compound  space group  functional  remark  result  observed
Sr₃P₄  Fdd2  HSE06  -  calculated minimum direct energy gap 1.69 eV; calculated band gap in the presence of spin-orbit coupling 1.49 eV  -
Ag₂GeF₈  C2/m  r²SCAN+rVV10  -  calculated minimum direct energy gap 0.91 eV  -
LaAc₂P₃  Immm  HSE06  -  calculated minimum direct energy gap 0.62 eV; calculated band gap in the presence of spin-orbit coupling 0.33 eV; calculated minimum direct band gap with spin-orbit coupling 0.41 eV  -
NaGe2N3  Cmc21  GW (G0W0@r²SCAN)  -  calculated minimum direct energy gap 4.55 eV; Z factor at the valence band edge 0.78; quasiparticle renormalization factor Z at the CBM 0.82; calculated band gap in the presence of spin-orbit coupling 4.39 eV; calculated minimum direct band gap with spin-orbit coupling 4.55 eV  -
Li₂NpPuBr₈  P-1  HSE06  -  calculated minimum direct energy gap 2.66 eV  -
CsAuF₆  R-3  HSE06  -  calculated minimum direct energy gap 4.59 eV; calculated band gap in the presence of spin-orbit coupling 4.45 eV; calculated minimum direct band gap with spin-orbit coupling 4.54 eV  -
K₄SnSe₄  Pnma  HSE06  -  calculated minimum direct energy gap 2.67 eV; calculated band gap in the presence of spin-orbit coupling 2.62 eV; calculated minimum direct band gap with spin-orbit coupling 2.62 eV  -
IrBrCl₃  Cc  HSE06  -  calculated minimum direct energy gap 0.75 eV  -
Cs2RbLuF6  Fm-3m  HSE06  -  calculated minimum direct energy gap 8.13 eV; calculated band gap in the presence of spin-orbit coupling 7.90 eV; calculated minimum direct band gap with spin-orbit coupling 7.92 eV  -
HgFeBrF₄  C2/m  HSE06  -  calculated minimum direct energy gap 3.10 eV; calculated band gap in the presence of spin-orbit coupling 3.02 eV  -
hexagonal Y(OH)3  P63/m  GW (G0W0@r²SCAN)  -  calculated minimum direct energy gap 6.72 eV; Z factor at the valence band edge 0.79; quasiparticle renormalization factor Z at the CBM 0.86; calculated band gap in the presence of spin-orbit coupling 6.72 eV; calculated minimum direct band gap with spin-orbit coupling 6.72 eV  -
CaY2S4  Pnma  HSE06  -  calculated minimum direct energy gap 2.71 eV; calculated band gap in the presence of spin-orbit coupling 2.71 eV  -
MgMnGaO₄  P4₁22  HSE06  -  calculated minimum direct energy gap 3.24 eV  -
BiCd2O2(AsO4)  Cmc21  HSE06  -  calculated minimum direct energy gap 3.75 eV; calculated band gap in the presence of spin-orbit coupling 3.70 eV; calculated minimum direct band gap with spin-orbit coupling 3.74 eV  -
Ce₃NbO₄S₃  Pbam  HSE06  -  calculated minimum direct energy gap 2.78 eV  -
Ba₂MnAlS₅  Cmc2₁  HSE06  -  calculated minimum direct energy gap 0.78 eV  -
SrNiTi(PO₄)₃  R3  HSE06  -  calculated minimum direct energy gap 1.10 eV  -
K2TlBiCl6  R3  HSE06  -  calculated minimum direct energy gap 3.92 eV; calculated band gap in the presence of spin-orbit coupling 2.65 eV; calculated minimum direct band gap with spin-orbit coupling 2.68 eV  -
Ti₂(PO₄)₂(SeO₄)  Cc  HSE06  -  calculated minimum direct energy gap 4.35 eV; calculated band gap in the presence of spin-orbit coupling 4.35 eV  -
C₅H₃Ag₂N₃O₅  P2₁/c  HSE06  -  calculated minimum direct energy gap 3.02 eV; calculated band gap in the presence of spin-orbit coupling 2.99 eV  -
C₁₅H₂₀O₃  P-1  HSE06  -  calculated minimum direct energy gap 5.29 eV; calculated band gap in the presence of spin-orbit coupling 5.25 eV  -
CsAc(CO₃)₂  C2/c  HSE06  -  calculated minimum direct energy gap 6.42 eV; calculated band gap in the presence of spin-orbit coupling 6.41 eV; calculated minimum direct band gap with spin-orbit coupling 6.43 eV  -
Ba₂UO₂(PO₄)₂  C2/m  r²SCAN  -  calculated minimum direct energy gap 2.52 eV; calculated band gap in the presence of spin-orbit coupling 2.35 eV  -
Ti₃Pt₄As₄  I-42m  HSE06  -  calculated minimum direct energy gap 1.64 eV; calculated band gap in the presence of spin-orbit coupling 1.27 eV; calculated minimum direct band gap with spin-orbit coupling 1.52 eV  -
Ba₂In₂O₅  C2/m  HSE06  -  calculated minimum direct energy gap 3.28 eV; calculated band gap in the presence of spin-orbit coupling 3.17 eV  Ba2In2O5 (Ima2): optical gap 2.94 eV (at an unstated temperature, by diffuse reflectance spectroscopy, on a polycrystal)
K₂MgPu₂Se₆  C2/m  HSE06  -  calculated minimum direct energy gap 1.33 eV  -
TlPdF₆  P-1  HSE06  -  calculated minimum direct energy gap 2.31 eV  -
C₇H₅N₃O₆  P-1  HSE06  -  calculated minimum direct energy gap 3.90 eV; calculated band gap in the presence of spin-orbit coupling 3.86 eV  -
Nb₃SeCl₇  P3m1  r²SCAN+rVV10  -  calculated minimum direct energy gap 0.97 eV  -
K₂PmErTe₄  P2/m  HSE06  4f levels left out  calculated minimum direct energy gap 1.86 eV; calculated band gap in the presence of spin-orbit coupling 1.56 eV; calculated minimum direct band gap with spin-orbit coupling 1.56 eV  -
AcAlPuO₆  P312  HSE06  -  calculated minimum direct energy gap 2.79 eV  -
Rb(O₂)₃F₂  C2/m  HSE06  -  calculated minimum direct energy gap 0.09 eV  -